Within DFT (LDA), GaAuSc (P$\bar{6}$2m) is found to have a mean density of states in a window of roughly ±0.2 eV centred on E$_{F}$ of 0.288 states/eV per atom. ScAu3O6 (P-1) was studied in SCAN+rVV10, where its CBM effective mass equals 1.49 m_e. SnMnTl$_{2}$Te$_{4}$ (I$\bar{4}$2m) (-1% (001) biaxial strain) was studied in GW (G0W0@r2SCAN), where its calculated E$_{g}$ equals 0.99 eV. KCoBr3 (P63/mmc) (spins alternating (0001) planes) was studied in DFT-PBEsol, where its mean density of states in a window of roughly ±0.2 eV centred on E$_{F}$ equals 1.466 states/eV per atom, its largest local magnetic moment (spin contribution) equals 2.189 μ_B and its energy relative to the ferromagnetically initialized state equals 104.2 meV per Co atom. rock-salt ScN (Fm-3m) (-0.5% biaxial strain in the (001) plane) was studied in MACE-MPA-0 (machine-learned potential), where its atomic volume equals 11.4 Å³/atom. As measured, unstrained ScN (Fm-3m) has a volume of 11.46 Å³/atom (diffraction). Sb$_{2}$CuCS$_{2}$ (P3m1) was studied in DFT (LDA) (remark: doubtful: it includes the strain energy of another functional's geometry), where its enthalpy of formation equals 0.36 eV/atom. SnGa$_{3}$Mg$_{4}$Sr$_{4}$ (Pm) was studied in DFT-HSE06, where its mean density of states in a window of roughly ±0.4 eV centred on E$_{F}$ equals 0.458 states/eV per atom. C$_{8}$H$_{10}$N$_{2}$O$_{6}$ (P1) (under an applied pressure of 1.5 GPa) was studied in HSE06+D3, where its atomic volume equals 8.4 Å³/atom. Experimentally, C8H10N2O6 (P1) at ambient pressure has a volume of 9.63 Å³/atom (293 K, diffraction). Mo$_{4}$W$_{4}$Nb$_{3}$Ta$_{3}$ (Cmmm) was studied in DFT-r2SCAN, where its atomic volume equals 16.6 Å³/atom. Within MACE-MPA-0 (machine-learned potential), Zn$_{5}$Ag (Cmmm) (under uniaxial strain of -1.5% in the [010] direction) is found to have an atomic volume of 15.2 Å³/atom. Within MACE-MPA-0 (machine-learned potential), MnPtNi$_{2}$ (Pmmm) is found to have an atomic volume of 12.9 Å³/atom. Mn$_{6}$Te$_{5}$S (R3) was studied in HISS, where its magnetic moment per atom equals 0.00 Bohr magnetons per atom. β-FeSi$_{2}$ (+3% (100) biaxial strain) was studied in DFT-PBEsol, where its atomic volume equals 12.7 Å³/atom. Experiment gives unstrained FeSi2 (Cmce) a volume of 12.54 Å³/atom (diffraction). Au2Si (Fm-3m) was studied in SCAN, where its enthalpy of formation equals -0.10 eV/atom. Within DFT-PBEsol, AgPt$_{6}$Zr (P4/mmm) (-2.4% (001) biaxial strain) is found to have a mean density of states in a window of roughly ±0.2 eV centred on E$_{F}$ of 0.784 states/eV per atom, a strain energy E$_{s}$ of 17.80 meV per atom and an average of the two in-plane principal stresses (tension taken as positive) of -8.251 GPa. WMnSe$_{4}$ (P2/c) was studied in DFT-PBEsol, where its enthalpy of formation equals -0.31 eV/atom. IrCo3 (Imm2) (+1.6% biaxial strain in the (001) plane) was studied in DFT-HSE06, where its magnetic moment per atom equals 1.74 Bohr magnetons per atom. Within DFT-HSE06, IrCs$_{4}$S$_{4}$ (C2/m) (uniaxial [100] strain of +3%, laterally clamped) (remark: not the ground state) is found to have an average nearest-neighbour interatomic distance of 2.835 Å, a minimum distance from Cs to its nearest neighbors of 3.485 Å and a longest Cs bond length in the first coordination shell of 4.106 Å. MgAg$_{2}$SiO$_{4}$ (I$\bar{4}$) (under an applied pressure of 6 GPa) was studied in DD-RSH-CAM, where its calculated E$_{g}$ equals 3.80 eV. RuGe$_{2}$ (I4/mcm) was studied in DFT-PBEsol, where its elastic stiffness coefficient c$_{33}$ equals 304.2 GPa, its elastic stiffness coefficient c$_{44}$ equals 79.79 GPa, its highest Γ-point phonon frequency of the simulation cell equals 289.9 cm^-1, its ν$_{H}$ equals 0.294, its polycrystalline longitudinal elastic wave velocity v$_{l}$ equals 5.619 km/s and its polycrystalline transverse sound velocity equals 3.034 km/s. Within DFT (LDA), RuMnCl$_{6}$ (C2/m) (using the MnRuBr$_{6}$ cell parameters) is found to have a magnetic moment per atom of 0.83 Bohr magnetons per atom. AlMo$_{2}$Ti$_{3}$ (P4/mmm) (under an applied pressure of 8 GPa) was studied in DFT (LDA), where its atomic volume equals 14.5 Å³/atom. Pd$_{3}$Y$_{2}$Zn (P4/mmm) (+1% (001) biaxial strain) was studied in PET-OMat-S (machine-learned potential), where its strain energy E$_{s}$ equals 1.177 meV per atom and its average of the two in-plane principal stresses (tension taken as positive) equals 0.974 GPa. Al$_{4}$InAs$_{4}$Sb (I$\bar{4}$m2) was studied in vdW-DF-cx, where its calculated E$_{g}$ equals 0.97 eV.